Calculated properties

CsNa2RbSSe in #44; GGA-PBEsol; atomic volume 30.0 Å3/atom
Ba2NiZn in #160, (11-20) surface, film thickness 6.5 Å; r2SCAN+rVV10; surface energy per unit area 0.61 J/m^2
NSc2Sn in #194, neutral tin self-interstitial (Sn_i), simulation box of 32 atoms; GGA-PBEsol; maximum host-atom displacement 0.929 Å
Sc4Au3In in R-3m, (11-20) surface, 7.2 Å film; GGA-PBEsol; work function φ 3.86 eV
Cd4Se2Te3Zn in #44; GGA-PBEsol; hole effective mass mh* harmonically averaged over directions 0.156 mₑ; Voigt–Reuss–Hill shear modulus 16.10 GPa; Young's modulus (Voigt–Reuss–Hill average) 43.36 GPa; Poisson's ratio (Hill) 0.346; longitudinal wave velocity of the polycrystalline aggregate 3.446 km s⁻¹
GaMg2Rh in #194; GAM; average DOS within approximately ±0.4 eV of the Fermi level 0.497 states/eV per atom
InSe4Sn3 in #123, (110) surface, film thickness 14.8 Å; HSE (remark: doubtful: the k-mesh, or the interpolation on it, may be too coarse); average DOS within approximately ±0.2 eV of the Fermi level 0.192 states/eV per atom
Ni3Cu7 in C2/m, (010) surface, 3.5 Å film; GGA-PBEsol; surface energy per unit area 2.11 J/m^2
VNb4O12 in P1; GGA-PBEsol (remark: doubtful); calculated largest energy gap near the Fermi level 1.811 eV
CdSb2Se4 in #12; r2SCAN+D3(BJ) (remark: doubtful); c 7.457 Å
Hf5N5Ti in #12, neutral nitrogen vacancy (V_N) (site 2 of 3), simulation box of 33 atoms; HSE; average DOS within approximately ±0.4 eV of the Fermi level 0.322 states/eV per atom
orthorhombic LaO3Y, lutetium substitutional on lanthanum (Lu_La), 12.5% Lu doping; HSE; a-axis lattice constant 6.044 Å; b-axis lattice constant 8.512 Å; c 5.833 Å; average distance from the dopant site to its 6 nearest neighbors 2.385 Å; lattice volume change on a per-atom basis -1.147 %
CaF2 in Fm-3m, (311) surface, 8.2 Å film; r2SCAN+D4; valence band maximum below the vacuum level 7.36 eV [measured: CaF2 (Fm-3m): ionisation energy = 11.96 eV (printed as work function, counted from valence band top)]
CoFe3Ni6Pd2 in #6, gallium substitutional on iron (Ga_Fe) (next to 9 Ni and 3 Pd), sublattice concentration 1/6; r²SCAN; average DOS within approximately ±0.4 eV of the Fermi level 0.559 states/eV per atom; near-EF spin polarization -48.11 %; total spin moment per cell 28.48 μ_B; largest atomic spin magnetic moment 3.284 μ_B
AgBC4N4 in #215, aluminum substitutional on nitrogen (Al_N), sublattice concentration 1/16; r²SCAN; a-axis lattice constant 5.792 Å; ⟨dNN⟩ at the dopant site 1.889 Å; lattice volume change on a per-atom basis 2.186 %
Bi2Sb4SeTe8 in #12; DFT-LDA (remark: doubtful: the gap is so narrow that the bands may be crossed or inverted); calculated minimum direct band gap 0.103 eV
Sn5BiSe6 in C2/m; PET-OMat-S (machine-learned potential); Voigt–Reuss–Hill shear modulus 14.69 GPa; Young's modulus (Voigt–Reuss–Hill average) 39.85 GPa; Poisson's ratio (Hill) 0.356; longitudinal wave velocity of the polycrystalline aggregate 3.238 km s⁻¹; S-wave velocity of the polycrystalline material 1.530 km s⁻¹; ΘD (elastic) 168.5 K
Cs3AuGe4 in Pmmn; GGA-PBEsol; atomic volume 35.1 Å3/atom [measured: volume = 35.69 Å³/atom (diffraction)]
Hf5NbRu6 in #71, neutral ruthenium vacancy (V_Ru) (next to 6 Hf and 2 Nb), simulation box of 24 atoms; DFT-LDA; average DOS within approximately ±0.4 eV of the Fermi level 0.394 states/eV per atom
Mg11NiSr in #2, neutral nitrogen in an interstitial position (N_i), 26 atoms per supercell, pure elements as reference; r²SCAN; energy of formation -1.25 eV
CNNbTa in #186, neutral carbon vacancy (V_C), 32 atoms per supercell, pure elements as reference; optB88-vdW (remark: doubtful: it includes the strain energy of another functional's geometry); energy of formation 1.48 eV
Al7As2P4Sb in #1; PET-MAD-S 1.6 (machine-learned potential); bulk modulus B0 70 GPa
FeSn, (10-11)-oriented slab, ~8 Å thick, outermost Sn replaced by In; HSE; average DOS within approximately ±0.2 eV of the Fermi level 0.336 states/eV per atom; near-EF spin polarization -11.77 %; largest atomic spin magnetic moment 2.997 μ_B
In2SnTeO8 in Cmmm, (010) surface, 7.0 Å film; r2SCAN+D3(BJ); surface energy per unit area 0.75 J/m^2
KLiO in #64, (001) surface, film thickness 9.6 Å; WC; electron affinity (EA) 1.67 eV
NbO6Pb2Zr in #160, gallium substitutional on lead (Ga_Pb) (site 1 of 2), sublattice concentration 1/8; PBEsol+DMFT; largest long-lived d-shell local moment in the paramagnetic state 0.335 μ_B; max. instantaneous d moment 1.439 μ_B
GaMnSi in #139, (101) surface, film thickness 8.7 Å; DFT-LDA; average DOS within approximately ±0.2 eV of the Fermi level 0.562 states/eV per atom; near-EF spin polarization 10.79 %; largest atomic spin magnetic moment 3.910 μ_B
Ca3CrN3 in #63, neutral calcium vacancy (V_Ca) (site 1 of 2), simulation box of 28 atoms; r2SCAN+rVV10 (remark: doubtful: differences from other cells or methods may come from unequal k-meshes, smearings or other settings); largest atomic spin magnetic moment 0.705 μ_B
F6Hg2TlW in #71; rev-vdW-DF2 (remark: doubtful: it includes the strain energy of another functional's geometry); heat of formation -1.93 eV per atom
orthorhombic GeMnNi in #62, (010) surface, film thickness 3.6 Å; HSE; average DOS within approximately ±0.2 eV of the Fermi level 0.346 states/eV per atom; near-EF spin polarization -8.05 %; largest atomic spin magnetic moment 4.254 μ_B
Co3MoW2 in #25, (110) surface, film thickness 8.5 Å; SOGGA; work function φ 4.91 eV
S3Sb2 in #14, ultrathin sheet, 4L; optPBE-vdW; valence band maximum below the vacuum level 5.84 eV